DFT results

DFT-PBEsol run on Sr2IrPt3Ge4 [C222, no. 21] finished: density of states within about 0.4 eV of the Fermi level = 0.445 states/eV per atom
HSEsol run on Rh2ZnGe [Fm-3m] finished: density of states within about 0.4 eV of the Fermi level = 0.328 states/eV per atom
DFT-r2SCAN run on KHoS2 [R-3m], (11-20) surface, 4.0 Å film (remark: not the ground state) finished: electron affinity = 3.6 eV
r2SCAN+rVV10 run on Cs2LaLuS4 [P-3m1, no. 164], neutral interstitial oxygen, 32-atom host supercell, chemical potentials taken from the elemental phases finished: formation energy = -1.0 eV
DFT-PBEsol run on ferric oxide [R-3c, no. 167] (remark: doubtful: the run may have ended in a false, metastable or unconverged electronic or spin state) finished: volume = 8 Å³ per atom; vs observed: volume = 10.06 Å³/atom (diffraction)
DFT-PBEsol run on RhPt2Cu5 [I4/mmm] finished: density of states within about 0.4 eV of the Fermi level = 0.825 states/eV per atom
DFT-r2SCAN run on La3Bi2Se [P-3m1], (10-10) surface, 11.7 Å film finished: calculated band gap = 0.0 eV
DFT (LDA) run on RbBaBr3 [Pmmn, no. 59] finished: calculated widest gap near the Fermi level = 3.804 eV, calculated gap between filled and empty levels = 3.804 eV
MACE-MPA-0 (machine-learned potential) run on PdNi3Se6 [R3, no. 146], neutral selenium vacancy (site 2 of 2), 30-atom host supercell, chemical potentials taken from the elemental phases finished: formation energy = 0.9 eV
DFT-PBEsol run on TiRh3In2 [P4/mmm, no. 123] finished: volume = 16 Å³ per atom
HISS+SOC run on BaPt4Si4, (100) film, about 13 Å thick (on the ordered crystal's own axes), with Cu for the outermost Pt finished: density of states within about 0.2 eV of the Fermi level = 0.164 states/eV per atom
HSE12 run on Sc2InN [Cmcm], (001) surface, 11.2 Å film finished: work function = 3.2 eV
DFT-PBEsol run on Mg4Au3Ga [P4/mmm, no. 123] finished: density of states within about 0.4 eV of the Fermi level = 0.310 states/eV per atom
MACE-MPA-0 (machine-learned potential) run on Y2NiIn [P4/mmm, no. 123] finished: shear modulus (Hill average) = 30.66 GPa, Young's modulus (Hill average) = 79.29 GPa, elastic constant C11 = 103.2 GPa, elastic constant C12 = 38.46 GPa, elastic constant C13 = 50.50 GPa, elastic constant C33 = 90.26 GPa
DFT-HSE06 run on Pb4SnSeTe4 [I4mm, no. 107], neutral lead vacancy (site 4 of 4), 30-atom supercell finished: calculated widest gap near the Fermi level = 0.817 eV, calculated gap between filled and empty levels = 0.000 eV
PET-OMAD-S (machine-learned potential) run on Hf4Nb3WC6 [P1] finished: volume = 13 Å³ per atom
DFT-HSE06 run on MgCd4O5(100) slab [I-4, no. 82], 7.8-Å-thick slab (remark: doubtful: it includes the strain energy of another functional's geometry) finished: surface energy = 1.6 J/m²
HISS run on LaZn4(110) slab [Cmcm, no. 63], 15.9-Å-thick slab finished: work function = 3.6 eV
PET-MAD-S 1.6 (machine-learned potential) run on K2HfPoO6 [Fm-3m, no. 225], zirconium at the hafnium position, substituted fraction x = 1/4 finished: substitution energy = 0.1 eV
DFT-r2SCAN run on Sc6Sb3AsSe2 [C2/m] finished: density of states within about 0.4 eV of the Fermi level = 0.377 states/eV per atom
DFT-r2SCAN run on LaRu2Sb2 [I4/mmm], (101) surface, 8.2 Å film finished: mean distance to the nearest neighbour = 2.616 Å, distance between the film's outermost nuclei = 7.511 Å, shortest distance between two atoms = 2.524 Å
PET-OMAD-S+D3(BJ) (machine-learned potential) run on Bi2Te2Se [C2/m, no. 12] finished: shear modulus (Hill average) = 22.79 GPa, Young's modulus (Hill average) = 58.24 GPa, Poisson's ratio (Hill average) = 0.278
DFT (LDA) run on TiMoN [I41md, no. 109] finished: density of states within about 0.2 eV of the Fermi level = 0.743 states/eV per atom
DFT (LDA) run on Cu2ZrS3(110) slab [C2/m, no. 12], 10.9-Å-thick slab finished: ionization energy = 5.7 eV